Simulation summary

According to r2SCAN meta-GGA, rock salt AlN with Ge on 12.5% of the cation sites and compensating vacancies on 4.17% of the cation sites (stress-free, one quasi-random Al40Ge6N48 cell) (remark: not checked against measurements) has an a of 4.056 Å.

According to r2SCAN+rVV10, rocksalt MgO with 2 Mg replaced by Be in a supercell of 16 formula units (single quasirandom P1 structure, (111) thin film at a biaxial misfit strain of +1%, pseudocubic lattice parameters a ≤ b ≤ c) (remark: not checked against measurements) has a lattice constant a of 4.186 Å, a length of lattice vector b of 4.186 Å, a c-axis lattice constant of 4.207 Å, a unit-cell volume per formula unit (V/Z) of 18.42 Å³ and a maximum absolute deviation of the lattice angles α, β, γ from 90° of 1.1 degrees.

According to DFT-LDA, Hf-doped SrTiO₃ perovskite (5 Hf replacing Ti per 8 f.u.) (one special quasirandom structure, stress-free, space group P1, pseudo-cubic axes ordered a ≤ b ≤ c) (remark: not checked against measurements) has a lattice constant a of 3.965 Å, a length of lattice vector b of 3.975 Å, a c-axis lattice constant of 3.977 Å, a unit-cell volume per formula unit (V/Z) of 62.68 Å³, a mean octahedron–anion–octahedron bond angle of 160.3 degrees and a maximum absolute deviation of the lattice angles α, β, γ from 90° of 0.1 degrees.

According to r2SCAN meta-GGA, cubic zinc-blende ZnO with 33.3% of the cations substituted by Cd (fully relaxed, single Zn₃₂Cd₁₆O₄₈ SQS) (remark: not checked against measurements) has an a of 4.716 Å.

At the r2SCAN+rVV10 level, polar Pca2₁ orthorhombic ZrO₂ ((011)-oriented film, 0% biaxial strain) (remark: not checked against measurements) shows an a of 5.271 Å, a unit-cell dimension along the b axis of 5.061 Å and a c-axis lattice parameter of 5.083 Å.

According to DFT (PBEsol), wurtzite AlN co-doped with Mg (25% of cation sites) and Hf (25% of cation sites) (fully relaxed, single Al₂₄Mg₁₂Hf₁₂N₄₈ SQS) (remark: not checked against measurements) has an a of 3.331 Å and a c-axis lattice parameter of 4.967 Å.

Experiment gives ZrPt3 (Pm-3m) a = 3.99 Å. At the DFT (PBEsol) level, L12 ZrPt3 (space group Pm-3m) shows a lattice constant a of 3.997 Å.

According to r2SCAN meta-GGA, SSb₃Zr₅ (space group P6₃/mcm) has a lattice constant a of 8.463 Å and a c-axis lattice parameter of 6.090 Å.

When BaSi2 (P6/mmm) is measured, a = 4.39, c = 4.83 Å (diffraction). At the r2SCAN meta-GGA level, BaSi2 (space group P6/mmm) (remark: the lattice has imaginary phonons at 295 K in one or more functionals) shows a lattice constant a of 4.129 Å and a c-axis lattice parameter of 5.115 Å.

At the DFT (PBEsol) level, wurtzite GaN with Sr on 4.17% of the cation sites and Ti on 4.17% of the cation sites (stress-free, one quasi-random Ga44Sr2Ti2N48 cell) (remark: not checked against measurements) shows an a of 3.219 Å and a c-axis lattice parameter of 5.218 Å.

According to DFT-LDA, rutile TiO2 with 1 Al for Ti and 1 interstitial H in 8 formula units (lowest arrangement found, (001) film at -2% biaxial strain, space group P1, the ideal rutile cell's axes a ≤ b) (remark: not checked against measurements) has a lattice constant a of 4.375 Å, a length of lattice vector b of 4.523 Å, a c-axis lattice constant of 2.951 Å, a unit-cell volume per formula unit (V/Z) of 29.19 Å³ and a maximum absolute deviation of the lattice angles α, β, γ from 90° of 0.7 degrees.

According to r2SCAN+rVV10, polar orthorhombic ZrO₂ (space group Pca2_1) with 6.25% of the cations replaced by Al and 3.12% by W (fully relaxed, single Zr₂₉Al₂WO₆₄ SQS) (remark: not checked against measurements) has an a of 5.297 Å, a unit-cell dimension along the b axis of 5.031 Å and a c-axis lattice parameter of 5.068 Å.